Simulation summary

Within HSE03, H4CuO2Cl2 (C2/m) (remark: not the ground state) is found to have a maximum atom-resolved spin moment of 0.734 μB.

Within PBEsol, sinoite (Si$_2$N$_2$O) (at 8 GPa) is found to have an average volume per atom of 11.1 A^3/atom. Measurements on Si2N2O (Cmc21) at ambient pressure find a volume of 11.70 Å³/atom (diffraction).

PbCaTiSnO$_6$ (F$\bar{4}$3m, no. 216) was studied in MACE-MPA-0 (machine-learned potential) (remark: without LO-TO splitting), where its highest phonon wavenumber at q = 0 (without LO–TO splitting) equals 783 1/cm.

Within r²SCAN, V5CN4 (R-3m) (at 9 GPa) is found to have a relative change in volume ΔV/V$_0$ of -2.564 %.

Within HSE06@PBE, ordered In$_{0.5}$Al$_{0.5}$N (P3m1, no. 156) is found to have a calculated band-gap energy of 2.06 eV. As measured, In0.5Al0.5N (alloy, wurtzite, P63mc) has an optical gap of 2.56 eV (film, sputtered on sapphire, degenerate n-type 10^20-10^21 cm-3, Burstein-Moss shifted).

Within PBE, FeCo2NiB2 (Cm) is found to have a formation enthalpy of -0.22 eV per atom.

Within r²SCAN, SrNiAlO$_4$ (strontium nickel aluminum oxide) (C2, no. 5) is found to have a net spin moment of 0.00 μB per atom.

ordered Ga$_{0.4}$Al$_{0.6}$P$_{0.8}$As$_{0.2}$ (R3m, no. 160) was studied in r²SCAN, where its electron band mass equals 0.34 m_e.

Within PBE, B2 AlNi (Pm-3m) (+3% biaxial strain in the (111) plane) (remark: without LO-TO splitting) is found to have a highest phonon wavenumber at q = 0 (without LO–TO splitting) of 303 1/cm.

Within PBE, the Ni-Ga compound Ni$_2$Ga$_3$ (P$\bar{3}$m1, no. 164) is found to have a density of states within about 0.2 eV of the Fermi energy of 0.296 states/eV per atom, an isotropically averaged Drude plasma energy of 5.330 eV, a free-carrier plasma energy in the ab plane of 5.739 eV, a ħω_p,c of 4.399 eV, a (ρλ)_avg over directions of 13.19 10⁻¹⁶ Ω m² and a basal-plane resistivity scaling figure of merit (ρ$_{0λ}$) of 11.54 10⁻¹⁶ Ω m².

Within PBE, NiAs-type PtSb (P63/mmc) (+1% biaxial strain in the (0001) plane) is found to have a density of states within about 0.2 eV of the Fermi energy of 0.474 states/eV per atom, an average v$_F$ of 7.684 10⁵ m/s, an elastic strain energy of 2.446 meV per atom and a ⟨σ$_∥$⟩ (tension positive) of 1.809 GPa.

Within HSEsol, a 2D sheet of CuF$_2$ (copper fluoride) is found to have a maximum atom-resolved spin moment of 0.804 μB.

CuBiOTe (P4/nmm, no. 129) ((100)-plane biaxial strain: +2%) was studied in PBEsol, where its elastic strain energy equals 5.454 meV per atom and its ⟨σ$_∥$⟩ (tension positive) equals 2.276 GPa.

Within PBEsol, Ba$_3$ZrTi$_2$O$_9$ (barium zirconium titanium oxide) (Cmm2, no. 35) ((100)-plane biaxial strain: +1.6%) is found to have a distance from barium to the furthest atom in its first coordination sphere of 3.025 Å and an out-of-plane strain normal to (100) of -0.887 %.

zinc blende ZnS (F$\bar{4}$3m, no. 216) was studied in PBE+D3(BJ) (remark: doubtful: it includes the strain energy of another functional's geometry), where its formation enthalpy equals -0.88 eV per atom. Experimentally, ZnS (F-43m) has a formation enthalpy of -206 kJ/mol, or -1.068 eV/atom (zincblende, 298.15 K).

Within PET-MAD-S 1.6+D3(BJ) (machine-learned potential), CuScS$_2$ (copper scandium sulfide) (I$\bar{4}$2d, no. 122) is found to have an average volume per atom of 20.5 A^3/atom. In the lab, CuScS2 (P3m1) shows a volume of 18.40 Å³/atom (diffraction).

Within LAK, PtPdNi2 (C2/m) is found to have a density of states within about 0.2 eV of the Fermi energy of 0.418 states/eV per atom, an average v$_F$ of 6.064 10⁵ m/s, a spin polarisation of the electronic states near the Fermi level of -30.92 % and a maximum atom-resolved spin moment of 1.056 μB.

Within PET-OMat-S (machine-learned potential), the Mn-Co-Pd-Ni compound Mn$_2$CoPdNi$_{12}$ (I4/mmm, no. 139) is found to have a formation enthalpy of -0.04 eV per atom.

Al was studied in PBEsol+D3, where its average volume per atom equals 15.9 A^3/atom. Measurements on it find a volume of 16.60 Å³/atom (diffraction).

AgAuSb (silver gold antimonide) (P4/nmm, no. 129) was studied in r²SCAN, where its calculated band-gap energy equals 0.00 eV.

the Mn-Zn-Al compound Mn$_2$ZnAl (P4/mmm, no. 123) (sheared by +1.5% between the [110] and [001] axes) was studied in PBEsol, where its calculated band-gap energy equals 0.00 eV.

Within HSE03, orthorhombic ZnSiN$_2$ is found to have a calculated band-gap energy of 4.68 eV.

Within PBEsol, KInSe$_2$ (potassium indium selenide) (I$\bar{4}$2d, no. 122) is found to have an average volume per atom of 31.7 A^3/atom. In the lab, KInSe2 (C2/c) shows a volume of 31.17 Å³/atom (diffraction).

Sr$_2$Zr$_2$O$_3$S$_3$ (Pmmm, no. 47) was studied in PBE0@PBE, where its calculated band-gap energy equals 2.97 eV.